According to HSE03, GaNbPt6 in P4/mmm, tetragonal has a density of states within about 0.2 eV of the Fermi level of 0.163 states/eV per atom.

According to PET-OMat-S (machine-learned potential), Cr2Ge2Sc in I4/mmm, tetragonal ((001) plane strained biaxially by -1.5%) has an energy relative to the unstrained cell of 4.290 meV/atom and a mean in-plane stress, positive in tension of -2.717 GPa.

At the HSE06 hybrid DFT level, alpha-cristobalite silicon dioxide in P41212, tetragonal shows an elastic constant C33 of 48.29 GPa, an elastic constant C44 of 78.07 GPa, a Poisson's ratio (Hill average) of -0.225, a longitudinal speed of sound in a polycrystal of 5.820 km/s, a transverse speed of sound in a polycrystal of 4.478 km/s and an elastic Debye temperature of 576.3 K. In the lab, it shows a C33 of 42.4 GPa (Brillouin scattering), a C44 of 67.2 GPa (single crystal, Brillouin scattering), a Poisson's ratio of -0.166 (low cristobalite) and a Debye temperature of 475 K (cristobalite, low-temperature limit). In the lab, SiO2 (amorphous) shows a longitudinal speed of sound of 5950 m/s (approximate, in silica optical fiber) and a transverse speed of sound of 3.75 km/s (approximate).

At the PBEsol+SOC level, Br4Cs2I2V in I4/mmm, tetragonal (remark: doubtful: the cells may be in different spin or electronic states, so their differences needn't come from the stated change) shows a density of states within about 0.2 eV of the Fermi level of 0.810 states/eV per atom.

According to DFT-LDA, TaBi2PO10 in Fmmm (at 8 GPa) has a density of states within about 0.4 eV of the Fermi level of 0.269 states/eV per atom.

At the MACE-MPA-0 (machine-learned potential) level, AlCuHgTe3 in Cm, monoclinic (remark: without LO-TO splitting) shows a top optical phonon of 291 cm-1.

According to PET-OMAD-S+D3(BJ) (machine-learned potential), Br2I2Sn in C2/c, monoclinic has a volume of 35.5 Å³/atom.

According to HSE06 hybrid DFT, Ca3NbO9TaZn in P3m1, trigonal has a computed band gap of 4.79 eV.